Calculations on orthorhombic SiS2 in Ibam with r2SCAN+rVV10 yield a crystal density of 2.10 g/cm³, an energy relative to the most stable decomposition products of 7 meV per atom and a cohesion energy of 4.40 eV atom⁻¹. In experiments on it, the density is 2.04 g/cm³ (orthorhombic) and the cohesive energy is 4.21 eV per atom (heats of formation).
With r2SCAN+rVV10, we obtain for K<sub>2</sub>La<sub>2</sub>S<sub>5</sub>Zn in P3m1 a crystal density of 3.60 g/cm³ and a cohesion energy of 4.63 eV atom⁻¹.
With r2SCAN+rVV10, we obtain for LaOS in Cmce a shear modulus μ of 44 GPa and a Young's modulus E of 115 GPa.
With r²SCAN, we obtain for KO<sub>4</sub>PbV in Ama2 a formation energy from the elements of -2.2 eV atom⁻¹.
With r²SCAN, we obtain for Cr<sub>2</sub>Mn<sub>3</sub>S<sub>6</sub> in P-3m1 a calculated minimum direct band gap of 1.38 eV.
With PBEsol, we obtain for K2RuNbO6 in Imma a maximum on-site magnetic moment of 1.24 μB, a μ_0M_s of 0.00 T and a FM stabilisation energy against the most favourable competing order of -95 meV per magnetic atom.
Calculations on BiNaO<sub>2</sub> in C2/c with r²SCAN yield a bulk modulus B of 48 GPa.
Calculations on FeLa<sub>3</sub>N<sub>4</sub>Sr in P4/nmm with r²SCAN (remark: the magnetic order is undecided) yield a net magnetic moment μ of 0.0 Bohr magnetons per atom.
With HSE06 with spin-orbit coupling, we obtain for LaWN<sub>3</sub> (lanthanum tungsten nitride) in R3c a calculated bandgap energy of 1.9 eV. As measured, it has a band gap of 1.2 eV (powder).
With r²SCAN, we obtain for HfZrIr in Fmmm a crystal density of 12.72 g/cm³, an energy relative to the most stable decomposition products of 66 meV per atom, a cohesion energy of 7.14 eV atom⁻¹ and a density of states at the Fermi level of 0.79 per eV per atom.
With HSE06, we obtain for GaLiN<sub>4</sub>Si<sub>2</sub> in P2<sub>1</sub> a mean atomic volume of 10 Å³ per atom.
With HSE06, we obtain for CsNa2AuTe2 in I4/mmm a calculated minimum direct band gap of 3.05 eV.
Calculations on ordered LiMg<sub>0.8</sub>Hg<sub>0.2</sub> in C2/m with r²SCAN yield a mean atomic volume of 20 Å³ per atom.
With r²SCAN, we obtain for Ba<sub>3</sub>CdN in Cmcm a maximum on-site magnetic moment of 0.33 μB, a μ_0M_s of 0.00 T, a magnitude of the spin polarization at the Fermi level of 0.0 % and a FM stabilisation energy against the most favourable competing order of -26.3 meV per magnetic atom.
Calculations on Ag<sub>2</sub>F<sub>8</sub>Zr in I422 with r²SCAN yield a maximum on-site magnetic moment of 0.58 μB, a μ_0M_s of 0.00 T and a FM stabilisation energy against the most favourable competing order of -6 meV per magnetic atom.
With r²SCAN, we obtain for LaCoC2H in Amm2 a mean atomic volume of 11 Å³ per atom.
With PBE, we obtain for ordered Sn<sub>0.5</sub>Ge<sub>0.5</sub>Se in R3m a net magnetic moment μ of 0.0 Bohr magnetons per atom.
With r2SCAN+rVV10, we obtain for LaPtSb in P6<sub>3</sub>mc a formation energy from the elements of -1.3 eV atom⁻¹.
With the free ion's multiplets, we obtain for Fe<sub>4</sub>GdLu in R-3m an effective paramagnetic moment μ<sub>eff</sub> of the isolated f-electron ion at 300 K of 7.9 μB.
Calculations on C<sub>3</sub>H<sub>2</sub>S<sub>3</sub> in P1 with HSE06 yield a calculated bandgap energy of 2.4 eV.
Calculations on B<sub>2</sub>Mg<sub>3</sub>Rh<sub>5</sub> in P4/mbm with PBE yield a net magnetic moment μ of 0.0 Bohr magnetons per atom.
Calculations on B<sub>4</sub>GdO<sub>12</sub>Ti<sub>3</sub> in R32 with r²SCAN yield a net magnetic moment μ of 0.2 Bohr magnetons per atom.
With the RPA on formation and cohesion (on PBEsol's orbitals), we obtain for Pd2GaSn in P63/mmc a cohesive energy in the random-phase approximation of 3.80 eV atom⁻¹.
With HSE06, we obtain for NaGa2H7 in P21/c a calculated bandgap energy of 6.0 eV.